r2SCAN+rVV10 predicts that BiSeCl (Pnma) has a volume of 26.6 Å³/atom.
DFT-r2SCAN predicts that Ir3CoY2Si4 (#115) has a volume of 16.2 Å³/atom.
r2SCAN+rVV10 gives SrHfTe3 (C2) a volume of 36.2 Å³/atom.
DFT-r2SCAN gives MgCl2O8 (#14) a volume of 12.9 Å³/atom. Experimentally, MgCl2O8 (P21/c) has a volume of 12.82 Å³/atom (296 K, diffraction).
r2SCAN+U gives Ti2O3F (#31) a volume of 11.0 Å³/atom.
DFT-r2SCAN predicts that Rh2BaAsP (#107) has a volume of 20.6 Å³/atom.
DFT-r2SCAN predicts that Rh4SiSb3 (Pm) has a volume of 17.5 Å³/atom.
r2SCAN+rVV10 gives AgLa2TlS4 (#63) a volume of 26.6 Å³/atom.
r2SCAN+rVV10 gives PaSrK2S4 (#10) a volume of 27.9 Å³/atom.
DFT-r2SCAN predicts that GdIrGe2 (Immm) has a volume of 19.2 Å³/atom.
DFT-r2SCAN gives Rh2Zr3Mg (#99) a volume of 18.9 Å³/atom.
r2SCAN+U+rVV10 predicts that MoCu2RbBr8 (#2) has a volume of 30.0 Å³/atom.